Simulation summary

| Compound | Symmetry | System | experimental value | Method | Remark | Result |
|---|---|---|---|---|---|---|
| trigonal In₂SeS | P3̄m1 | +1% (0001) biaxial strain | - | HSE06@PBE | - | theoretical band gap 1.08 eV |
| W2CoAl5 | P4/mmm | +0.5% uniaxial strain along [100] | - | DFT-PBE | - | net moment 0.20 μB/atom |
| WZrSiGe | Pmm2 | on the lattice of WTiSiGe | - | DFT-r2SCAN | - | density of states within about 0.2 eV of the Fermi level 0.350 states/eV per atom |
| orthorhombic WMo₃S₈ | Pmm2 | +1.2% (010) biaxial strain | - | PET-OMat-S+D3(BJ) (machine-learned potential) | - | energy relative to the unstrained cell 4.347 meV/atom; mean in-plane stress, positive in tension 3.166 GPa |
| orthorhombic cobalt diantimonide | - | - | - | DFT-PBEsol | - | volume 19.6 Å³/atom |
| monoclinic sodium ferrite | C2/m | -1% (100) biaxial strain | - | DFT-PBE | - | longest distance from Na to its first shell of neighbours 2.376 Å; strain normal to the (100) plane 0.690 % |
| rhombohedral ScInN₂ | R3̄m | ε_biax = +3.6% in the (0001) plane, all other strains zero | - | DFT-PBEsol | - | lowest optical phonon at the zone centre (negative if imaginary) 105.3 cm⁻¹ |
| monoclinic Mg₂CdZn₅O₈ | Cm | -0.5% (001) biaxial strain | - | DFT (LDA) | - | hole mass (harmonic mean over directions) 0.776 m_e; energy relative to the unstrained cell 0.270 meV/atom; mean in-plane stress, positive in tension -0.738 GPa |
| hexagonal WMoS₄ | P6̄m2 | - | WMoS4 (alloy, P63/mmc): smallest direct gap = 1.85 eV (photoluminescence) | DFT (LDA) | - | theoretical smallest direct gap 1.398 eV |
| orthorhombic BeSnCTe | I2₁2₁2₁ | - | - | r²SCAN+D3(BJ) | doubtful | density of states within about 0.2 eV of the Fermi level 0.103 states/eV per atom |
| rhombohedral RuFe₃Si₄ | R3 | -1% (0001) biaxial strain | - | DFT-PBEsol | - | volume 11.1 Å³/atom |
| beta-quartz silica | - | sheared by +1.5% between the [11̄00] and [112̄0] axes | - | DFT-PBEsol | - | mean distance to the nearest neighbour 1.612 Å; shortest distance from Si to its first shell of neighbours 1.611 Å; longest distance from Si to its first shell of neighbours 1.614 Å |
| trigonal Ga₂Al₃BN₆ | P3m1 | - | - | PET-OMAD-S (machine-learned potential) | - | volume 10.1 Å³/atom |
| orthorhombic CoAuRuAl | Pmmm | 9 GPa | - | DFT-PBEsol | - | density of states within about 0.2 eV of the Fermi level 1.090 states/eV per atom; mean Fermi velocity 2.303 10⁵ m/s; spin polarisation near the Fermi level -49.55 %; largest spin moment on one atom 1.497 μB |
| gray tin (tin) | - | - | - | WC | doubtful | density of states within about 0.2 eV of the Fermi level 0.099 states/eV per atom |
| α-silicon nitride | - | ε_[112̄0] = -1%, uniaxial | unstrained Si3N4 (P31c): volume = 10.49 Å³/atom (diffraction) | DFT-PBEsol | - | volume 10.5 Å³/atom |
| cubic Ho₃Co₃Ge₄ | I4̄3d | - | - | DFT-PBE | - | energy of formation -0.48 eV/atom |
| orthorhombic LuYAl₂O₆ | Imm2 | - | - | DFT (LDA) | doubtful: it includes the strain energy of another functional's geometry | energy of formation -3.74 eV/atom |
| triclinic CuMnO₂ | P1̄ | 2.5 GPa | - | DFT-PBEsol | - | theoretical band gap 0.33 eV |
| cubic germanium telluride | F4̄3m | - | - | PET-OMat-S (machine-learned potential) | doubtful: it includes the strain energy of another functional's geometry | energy relative to the rocksalt structure 243.1 meV/atom |
| rhombohedral GeSiC₂ | R3m | 3 GPa | - | PBE+D3(BJ) | - | change in volume -22.71 % |
| cubic perovskite lead metastannate | Pm3̄m | p = 4 GPa, initial space group Pmmm | PbSnO3 (Fd-3m) at ambient pressure: volume = 15.39 Å³/atom (diffraction) | PET-OMat-S (machine-learned potential) | - | volume 13.7 Å³/atom |
| trigonal GaAlNAs | P3m1 | +2% (0001) biaxial strain | - | revPBE | - | density of states within about 0.2 eV of the Fermi level 0.134 states/eV per atom; energy relative to the unstrained cell 6.498 meV/atom; mean in-plane stress, positive in tension 2.868 GPa |
| YIn2AlO6 | R3 | - | - | DFT-PBEsol | - | volume 11.8 Å³/atom |